Calculated properties

formula, space group, case, method, remark, result, experiment
MgSnSSe, P63mc, on the lattice of CdSnSSe, HSE06, -, computed E_gap 1.9 eV, -
Sr4PbSeI2, P2/m, -, SevenNet-0 (machine-learned potential), doubtful: it relaxed to a cell whose proportions differ from the given one's by over 8%, formation enthalpy -1.3 eV/atom, -
alpha-krypton(II) fluoride, -, under 0.5 GPa pressure, vdW-DF2, -, electron band mass 1.12 m₀, -
VW3Se5Te3, "P3m1, No. 156", -, LDA, -, magnetic moment per atom 0.0 μB/atom, -
Nb6InSn, Pm-3, -, r2SCAN+rVV10, doubtful: it includes the strain energy of another functional's geometry, formation enthalpy -0.2 eV/atom, -
C6Cl8O4, P-1, at 3 GPa, LDA, -, directional harmonic mean hole mass ⟨1/mh*⟩⁻¹ 2.615 m₀, -
NaLiZnS2, "P3m1, No. 156", "biaxial ε∥ = +0.75%, (0001) plane", PBEsol, -, directional harmonic mean hole mass ⟨1/mh*⟩⁻¹ 0.687 m₀; elastic strain energy 0.708 meV/atom; mean biaxial stress (tension positive) 0.834 GPa, -
COSe, "R3m, No. 160", -, r2SCAN, -, "computed direct gap Eg,dir 4.492 eV", -
Ni5Cu, "P-6m2, No. 187", -, MS-PBEl, -, magnetic moment per atom 0.6 μB/atom, -
SbAs (antimony arsenide), "Pmma, No. 51", "Pmma chemical order, 67% hetero-pairs", r2SCAN+D3(BJ), -, cell volume per atom 26 Å3/atom, SbAs (R-3m): volume 25.35 Å³/atom (diffraction)
Ce2Pt4ZnPb3, "P-4m2, No. 115", -, r2SCAN, -, magnetic moment per atom 0.2 μB/atom, -
ordered Cs0.5K0.5SnAs, "P3m1, No. 156", -, LDA, -, electron band mass 0.31 m₀, -